Simulation summary

W2SeTe3 (P3m1, No. 156), -1.6% isotropic strain within the (0001) plane by HSE06@PBE => calculated band-gap energy 1.05 eV
TaMoS4 (P-3m1, No. 164) by PBEsol (remark: doubtful: it includes the strain energy of another functional's geometry) => ΔEf -1.20 eV per atom
pseudobrookite-type MgTi2O5 by SevenNet-0+D3(BJ) (machine-learned potential) => cell volume per atom 11.5 Å³/atom [experiment: volume 11.37 Å³/atom (diffraction)]
K2TlSbBr6 (Fm-3m, No. 225) by PET-OMat-S (machine-learned potential) => cell volume per atom 42.0 Å³/atom
InB3P4 (Amm2, No. 38) by rVV10 => density of states within about 0.4 eV of the Fermi energy 0.104 states/eV per atom
RbMg2AsSe (I-4m2), -1.5% biaxial strain in the (001) plane by PET-OMAD-S+D3(BJ) (machine-learned potential) => cell volume per atom 29.9 Å³/atom
W2GeSi3 (Amm2), +2% uniaxial strain along [100], other dimensions held by MACE-MPA-0 (machine-learned potential) => E_strained − E_unstrained 9.288 meV per atom, σ_uniaxial (tensile > 0) 10.44 GPa
Cu5ZnO6 (Amm2, No. 38) by MACE-MPA-0 (machine-learned potential) => modulus of rigidity (Hill average) 34.49 GPa, polycrystalline Young's modulus (Hill) 92.30 GPa, polycrystalline Poisson's ratio ν (Hill average) 0.338, polycrystalline longitudinal sound velocity 4.886 km/s, aggregate shear-wave velocity VS 2.417 km/s, Debye temperature from elastic wave velocities 360.7 K